First-principles data

In experiments on unstrained CuAlS2 (chalcopyrite, I-42d), the refractive index is 2.4. When chalcopyrite copper aluminum sulfide [No. 122] (under biaxial strain of +2% in the (110) plane) is calculated with DFT-HSE06, the onset of the high-absorption region (α ≥ 10/μm) is 4.083 eV, the R(589 nm) is 17.78 %, the refractive index at 589 nm is 2.458, the optical extinction coefficient at a wavelength of 589 nm is 0.000, the refractive index at 193 nm is 2.355 and the optical extinction coefficient at a wavelength of 193 nm is 0.934. When InGa₃Sb₃As [No. 160] (under uniaxial strain of -3% in the [11-20] direction) is calculated with DFT-r2SCAN, the E_strained − E_unstrained is 7.603 meV per atom and the uniaxial tensile stress (negative in compression) is -2.834 GPa. We ran DFT-r2SCAN on palladium selenide (Pd₂Se₃) [No. 166] (under an applied pressure of 3 GPa) and found that its calculated E_gap is 0.00 eV. Measurements on unstrained K4OBr2 (I4/mmm) find a volume of 31.25 Å³/atom (diffraction). We ran DFT-r2SCAN on anti-K2NiF4-type K₄OBr₂ (under uniaxial strain of +3% in the [110] direction) and found that its mean atomic volume is 31.7 Å³ per atom. We ran DFT-HSE06 on Ba₃Mg₆Pt₃Ag₂Au [No. 42] (+3% biaxial (010) strain at constant perpendicular cell length) and found that its calculated E_gap is 0.00 eV. We ran DFT-r2SCAN on LaBiO₂Te [No. 11] and found that its mean atomic volume is 23.3 Å³ per atom. When Ta₄CoFe₃ intermetallic [No. 139] is calculated with DFT-PBEsol, the ΔEf is -0.16 eV/atom. When Ti₂Al₃Co₃ intermetallic [No. 166] (at the lattice parameters of Ti₂Al₃Pt₃) is calculated with DFT-PBEsol (remark: doubtful: the average over energy may be far from the value at the Fermi level itself, and can even change the other way), the DOS within ~0.4 eV of EF is 0.980 states/eV per atom.